DFT results

Formula & Space group & System & Theory & Remark & Top optical phonon [cm-1] & measured \\
\hline
ZrTe$_{2}$S$_{6}$ & C2/m & under biaxial strain of -3% in the (001) plane & PET-OMat-S+D3(BJ) (machine-learned potential) & without LO-TO splitting & 316 & - \\
SnGe$_{3}$C$_{2}$ & Cm & at a pressure of 4 GPa & DFT (PBEsol) & without LO-TO splitting & 1033 & - \\
MgZnS2 & Pna21 & +1% biaxial strain in the (001) plane, other dimensions held & DFT (PBEsol) & without LO-TO splitting & 348 & - \\
In$_{6}$Al$_{2}$N$_{5}$As$_{3}$ & Cm & - & r2SCAN meta-GGA & without LO-TO splitting & 663 & - \\
ilmenite zinc tin trioxide & - & +3.6% uniaxial strain parallel to [0001] & rigid-ion Morse (force field) & without LO-TO splitting & 734 & - \\
beta-InSe & P63/mmc & -1% uniaxial strain along [1-100] & rVV10 & without LO-TO splitting & 213 & unstrained InSe (P63/mmc): highest zone-centre phonon 227 cm⁻¹ (micro-Raman at room temperature) \\
Sn$_{3}$Ge$_{5}$ & P$\bar{4}$3m & - & r2SCAN meta-GGA & without LO-TO splitting & 247 & - \\
SnMoS$_{4}$ & Cm & under biaxial strain of +4.5% in the (100) plane & r2SCAN+rVV10 & doubtful: this method may have relaxed the cell to another structure than the given one; without LO-TO splitting & 373 & - \\